Calculated properties

PBEsol gives zinc-blende ZnS in F-43m (-1.6% uniaxial strain along [111]) an atomic volume of 19 Å^3/atom. Measurements on unstrained ZnS (F-43m) find a volume of 19.78 Å³/atom (diffraction).